B<sub>3</sub>AlP<sub>3</sub>As in Amm2, at 1.5 GPa; GFN1-xTB (tight binding) (remark: without LO-TO splitting); ω<sub>max</sub>(Γ): 710 cm⁻¹
InGaBi<sub>2</sub>S<sub>2</sub> in Cm, +1.12% shear deformation between [001] and [010]; rVV10 (remark: without LO-TO splitting); ω<sub>max</sub>(Γ): 260 cm⁻¹
CsTlCu<sub>2</sub>Br<sub>2</sub>Cl<sub>2</sub> in C2; BEEF-vdW; mean atomic volume: 37.6 Å^3/atom
Sr<sub>2</sub>CoAuO in P4/mmm; GGA-PBEsol; net spin moment: 0.16 μ_B/atom
Ba2Lu2O5 in P4/mmm, -3% biaxial strain in the (001) plane; GGA-PBEsol; lowest ω<sub>opt</sub>(Γ) (< 0 if imaginary): -32.91 cm⁻¹; average ε<sub>∞</sub>: 4.483; long-wavelength index of refraction (isotropic average): 2.117; extraordinary minus ordinary refractive index: 0.021
titanium(IV) selenide in R3m; r2SCAN+D3(BJ) (remark: without LO-TO splitting); ω<sub>max</sub>(Γ): 309 cm⁻¹
Heusler TiNi<sub>2</sub>Ga in Fm-3m; r2SCAN+rVV10; mean atomic volume: 12.3 Å^3/atom [experiment: volume 12.71 Å³/atom (diffraction)]
SrYRu2Ge2 in P4mm; GGA-PBEsol; DOS near E<sub>F</sub> (about ±0.2 eV): 0.718 states/eV per atom; Voigt–Reuss–Hill shear modulus: 39.08 GPa; Hill Young's modulus E<sub>H</sub>: 97.23 GPa; elastic stiffness constant C<sub>11</sub>: 165.2 GPa; elastic stiffness constant C<sub>12</sub>: 51.93 GPa; elastic stiffness constant C<sub>13</sub>: 40.98 GPa